According to PBEsol, FeSc₂Mg (P4/mmm) has a V/N of 18.8 Å^3/atom.

At the PBEsol level, copper(II) hexafluorotitanate (P3̄1c) shows a V/N of 12.1 Å^3/atom.

According to r2SCAN, AgPd₅ (C2/m) ((001)-plane biaxial strain: +1%) has a V/N of 15.4 Å^3/atom.

According to SCAN+rVV10, Lu₂O (P3̄m1) has a V/N of 17.9 Å^3/atom.

According to r2SCAN, Sn₃La₆O₂ (I4/mmm) has a V/N of 29.2 Å^3/atom.

According to PET-OMat-S+D3(BJ) (machine-learned potential), carbon ditelluride (Pbcn) (at 1.5 gigapascals) has a V/N of 26.2 Å^3/atom.

At the PBEsol level, ScZr5 (Cm) shows a V/N of 22.5 Å^3/atom.

According to PBEsol, zinc tungstate (P2/c) (+2% [001] uniaxial strain) has a V/N of 11.0 Å^3/atom. In experiments on unstrained ZnWO4 (P2/c), the volume is 11.07 Å³/atom (293 K, diffraction).

At the PBEsol level, PbMoF6 (P312) shows a V/N of 17.0 Å^3/atom.

At the rVV10 level, LiTiRhPb (F-43m) shows a V/N of 16.7 Å^3/atom.

According to LDA, TiSc₂O (P6₃/mmc) has a V/N of 15.0 Å^3/atom.

At the r2SCAN level, Rh5PtAl6 (Cmmm) shows a V/N of 13.4 Å^3/atom.

According to r2SCAN, SnPb₃S₄ (Cmmm) (at 6 gigapascals) has a V/N of 23.9 Å^3/atom.

According to r2SCAN-L, BiYNa₂Te₄ (P2/m) has a V/N of 32.2 Å^3/atom.

At the PET-OMat-S (machine-learned potential) level, Ni₂RuCo (Pmm2) (Pmm2 configuration) shows a V/N of 11.6 Å^3/atom.

According to r2SCAN+D3(BJ), Ti₃S₄Se₂ (P3m1) has a V/N of 20.7 Å^3/atom.

At the HSE06 level, WSc₆O₁₂ (R3̄) ((0001)-plane biaxial strain: +2.4%) shows a V/N of 11.7 Å^3/atom. Measurements on unstrained WSc6O12 (R-3) find a volume of 11.66 Å³/atom (diffraction).

According to mBEEF, D019 InNi₃ (remark: doubtful) has a V/N of 12.7 Å^3/atom.

At the EAM (force field) level, PdPtCo₂ (P4/mmm) shows a V/N of 13.0 Å^3/atom.

At the PET-OMat-S (machine-learned potential) level, Ni₁₃Pd₃ (P6̄m2) shows a V/N of 11.7 Å^3/atom.

According to r2SCAN, CoCu₂I₄ (Fmm2) ((001)-plane biaxial strain: +0.75%) has a V/N of 31.0 Å^3/atom.

At the r2SCAN+D3(BJ) level, C₃₄H₂₂S₄ (C2/m) (at 0.5 gigapascals) shows a V/N of 10.3 Å^3/atom. Experiment gives C34H22S4 (C2/m) at ambient pressure a volume of 11.16 Å³/atom (150 K, diffraction).

At the HSE06 level, hexagonal tungsten carbide (+3% [112̄0] uniaxial strain) shows a V/N of 10.5 Å^3/atom. Experimentally, unstrained WC (P-6m2) has a volume of 10.32 Å³/atom (diffraction).

At the r2SCAN level, wolframite-type nickel molybdate (P2/c) ((001)-plane biaxial strain: -3%) shows a V/N of 10.1 Å^3/atom.